crystal, symmetry, method, remark, result, measured
ZrSi5N8, R-3m, PET-MAD-S 1.6+D3(BJ) (machine-learned potential), -, Hill shear modulus 201.1 GPa; isotropic Young's modulus in the Voigt–Reuss–Hill (VRH) scheme 481.4 GPa; elastic modulus C11 556.1 GPa; elastic modulus C12 132.8 GPa; elastic modulus C13 111.1 GPa; elastic modulus C33 558.9 GPa, -
TiSi₂S₆, P-31m, MACE-MPA-0 (machine-learned potential), -, Hill shear modulus 38.79 GPa; isotropic Young's modulus in the Voigt–Reuss–Hill (VRH) scheme 101.2 GPa; elastic modulus C11 140.2 GPa; elastic modulus C12 66.50 GPa; elastic modulus C13 58.56 GPa; elastic modulus C33 131.1 GPa, -
H6S2IBr, R3m, PET-OMAD-S+D3(BJ) (machine-learned potential), -, Hill shear modulus 8.30 GPa; isotropic Young's modulus in the Voigt–Reuss–Hill (VRH) scheme 21.37 GPa; elastic modulus C11 41.52 GPa; elastic modulus C12 14.34 GPa; elastic modulus C13 12.09 GPa; elastic modulus C33 14.29 GPa, -
Sc₂HfRu₃Si₃, Amm2, PET-MAD-S 1.6 (machine-learned potential), -, Hill shear modulus 100.6 GPa; isotropic Young's modulus in the Voigt–Reuss–Hill (VRH) scheme 250.3 GPa; Poisson's ratio (Voigt–Reuss–Hill average) 0.244; longitudinal sound speed in the polycrystalline material 6.152 km s⁻¹; transverse wave speed cT in a polycrystalline solid 3.580 km s⁻¹; Debye temperature ΘD from the average sound velocity 475.1 K, -
Al₅P₂As₂Sb, R3m, PET-MAD-S 1.6 (machine-learned potential), -, Hill shear modulus 38.36 GPa; isotropic Young's modulus in the Voigt–Reuss–Hill (VRH) scheme 96.67 GPa; elastic modulus C11 122.3 GPa; elastic modulus C12 41.71 GPa; elastic modulus C13 34.17 GPa; elastic modulus C33 139.6 GPa, -
BaSrCa2Cu, P4/mmm, PET-OMat-S (machine-learned potential), -, Hill shear modulus 8.16 GPa; isotropic Young's modulus in the Voigt–Reuss–Hill (VRH) scheme 20.80 GPa; elastic modulus C11 26.61 GPa; elastic modulus C12 11.79 GPa; elastic modulus C13 8.77 GPa; elastic modulus C33 26.39 GPa, -
La₄Ga₂O, I4/mmm, SevenNet-0 (machine-learned potential), -, Hill shear modulus 12.21 GPa; isotropic Young's modulus in the Voigt–Reuss–Hill (VRH) scheme 34.37 GPa; elastic modulus C11 117.0 GPa; elastic modulus C12 59.06 GPa; elastic modulus C13 37.56 GPa; elastic modulus C33 77.60 GPa, -
Co₂NbSi₃, P-4m2, PET-OMat-S (machine-learned potential), -, Hill shear modulus 49.00 GPa; isotropic Young's modulus in the Voigt–Reuss–Hill (VRH) scheme 133.9 GPa; elastic modulus C11 269.8 GPa; elastic modulus C12 107.9 GPa; elastic modulus C13 121.7 GPa; elastic modulus C33 261.2 GPa, -
Na₂AgNbO₄, I-42m, MACE-MPA-0 (machine-learned potential), -, Hill shear modulus 14.31 GPa; isotropic Young's modulus in the Voigt–Reuss–Hill (VRH) scheme 38.94 GPa; elastic modulus C11 57.83 GPa; elastic modulus C12 44.25 GPa; elastic modulus C13 37.72 GPa; elastic modulus C33 62.82 GPa, -
Cu₂SiS₃, Imm2, PET-OMat-S (machine-learned potential), -, Hill shear modulus 34.65 GPa; isotropic Young's modulus in the Voigt–Reuss–Hill (VRH) scheme 90.68 GPa; Poisson's ratio (Voigt–Reuss–Hill average) 0.308; longitudinal sound speed in the polycrystalline material 5.662 km s⁻¹; transverse wave speed cT in a polycrystalline solid 2.980 km s⁻¹; Debye temperature ΘD from the average sound velocity 379.8 K, -
In₄AlP₅, I-4m2, PET-OMAD-S (machine-learned potential), -, Hill shear modulus 32.50 GPa; isotropic Young's modulus in the Voigt–Reuss–Hill (VRH) scheme 84.17 GPa; elastic modulus C11 118.7 GPa; elastic modulus C12 32.56 GPa; elastic modulus C13 54.67 GPa; elastic modulus C33 94.74 GPa, -
Pb4SeS2Te, Cmmm, DFT-PBEsol, -, Hill shear modulus 29.50 GPa; isotropic Young's modulus in the Voigt–Reuss–Hill (VRH) scheme 74.77 GPa; frequency of the highest optical mode at Γ in the computed cell 191.7 cm^-1; Poisson's ratio (Voigt–Reuss–Hill average) 0.267; longitudinal sound speed in the polycrystalline material 3.397 km s⁻¹; transverse wave speed cT in a polycrystalline solid 1.915 km s⁻¹, -
WPtCuZn, F-43m, hybrid DFT (HSE06), doubtful: the cell is unstable against strain in DFT, Hill shear modulus 32.88 GPa; isotropic Young's modulus in the Voigt–Reuss–Hill (VRH) scheme 93.86 GPa; elastic modulus C11 217.5 GPa; elastic modulus C12 214.2 GPa; elastic modulus C44 101.7 GPa; Poisson's ratio (Voigt–Reuss–Hill average) 0.427, -
CdZr₂Al, P4/mmm, PET-OMAD-S (machine-learned potential), -, Hill shear modulus 48.71 GPa; isotropic Young's modulus in the Voigt–Reuss–Hill (VRH) scheme 125.0 GPa; elastic modulus C11 139.3 GPa; elastic modulus C12 78.60 GPa; elastic modulus C13 71.25 GPa; elastic modulus C33 144.8 GPa, -
Mg₂Ti₂Pd, I4/mmm, PET-OMAD-S (machine-learned potential), -, Hill shear modulus 28.22 GPa; isotropic Young's modulus in the Voigt–Reuss–Hill (VRH) scheme 74.91 GPa; elastic modulus C11 103.7 GPa; elastic modulus C12 44.80 GPa; elastic modulus C13 65.95 GPa; elastic modulus C33 90.76 GPa, -
Sn₂GeSTe₂, P3m1, PET-MAD-S 1.6 (machine-learned potential), -, Hill shear modulus 17.94 GPa; isotropic Young's modulus in the Voigt–Reuss–Hill (VRH) scheme 44.28 GPa; elastic modulus C11 68.38 GPa; elastic modulus C12 17.87 GPa; elastic modulus C13 20.74 GPa; elastic modulus C33 25.06 GPa, -
V₃PdN, Pm-3m, PET-MAD-S 1.6 (machine-learned potential), -, Hill shear modulus 52.89 GPa; isotropic Young's modulus in the Voigt–Reuss–Hill (VRH) scheme 146.4 GPa; elastic modulus C11 322.0 GPa; elastic modulus C12 153.7 GPa; elastic modulus C44 38.41 GPa; Poisson's ratio (Voigt–Reuss–Hill average) 0.384, -
BaPbCl₄, P4/mmm, DFT (LDA), -, Hill shear modulus 13.69 GPa; isotropic Young's modulus in the Voigt–Reuss–Hill (VRH) scheme 37.25 GPa; elastic modulus C11 63.06 GPa; elastic modulus C12 39.41 GPa; elastic modulus C13 30.38 GPa, -
CdHg₃Se₂STe, Cm, DFT-PBEsol, -, Hill shear modulus 13.77 GPa; isotropic Young's modulus in the Voigt–Reuss–Hill (VRH) scheme 37.84 GPa; frequency of the highest optical mode at Γ in the computed cell 245.7 cm^-1; ΔE_mix vs. R3m CdHg₃Se₃Te and R3m CdHg₃S₃Te 1.960 meV per atom; Poisson's ratio (Voigt–Reuss–Hill average) 0.374; longitudinal sound speed in the polycrystalline material 3.050 km s⁻¹, -
antifluorite dimagnesium germanide, Fm-3m, PET-OMAD-S (machine-learned potential), -, Hill shear modulus 35.30 GPa; isotropic Young's modulus in the Voigt–Reuss–Hill (VRH) scheme 85.24 GPa; elastic modulus C11 95.55 GPa; elastic modulus C12 25.04 GPa; elastic modulus C44 35.34 GPa; Poisson's ratio (Voigt–Reuss–Hill average) 0.207, "shear modulus 46.9 GPa (single crystal, isotropic average of measured single-crystal elastic constants), C11 117.9 GPa (sound velocities), C12 23 GPa (sound velocities), C44 46.5 GPa (sound velocities)"
In2Al2Te3S3, Cm, PET-MAD-S 1.6+D3(BJ) (machine-learned potential), -, Hill shear modulus 10.62 GPa; isotropic Young's modulus in the Voigt–Reuss–Hill (VRH) scheme 28.21 GPa; frequency of the highest optical mode at Γ in the computed cell 455.0 cm^-1; Poisson's ratio (Voigt–Reuss–Hill average) 0.329, -
BaSrZn, P4/mmm, PET-MAD-S 1.6 (machine-learned potential), -, Hill shear modulus 10.81 GPa; isotropic Young's modulus in the Voigt–Reuss–Hill (VRH) scheme 26.45 GPa; elastic modulus C11 34.65 GPa; elastic modulus C12 5.10 GPa; elastic modulus C13 9.42 GPa; elastic modulus C33 26.50 GPa, -
MgSe, Pmmn, DFT-PBEsol, -, Hill shear modulus 11.02 GPa; isotropic Young's modulus in the Voigt–Reuss–Hill (VRH) scheme 29.69 GPa; Poisson's ratio (Voigt–Reuss–Hill average) 0.347; longitudinal sound speed in the polycrystalline material 3.931 km s⁻¹; transverse wave speed cT in a polycrystalline solid 1.901 km s⁻¹, -
YPdCu₄, R3m, MACE-MPA-0 (machine-learned potential), -, Hill shear modulus 39.30 GPa; isotropic Young's modulus in the Voigt–Reuss–Hill (VRH) scheme 103.6 GPa; elastic modulus C11 161.1 GPa; elastic modulus C12 82.03 GPa; elastic modulus C13 65.94 GPa; elastic modulus C33 121.1 GPa, -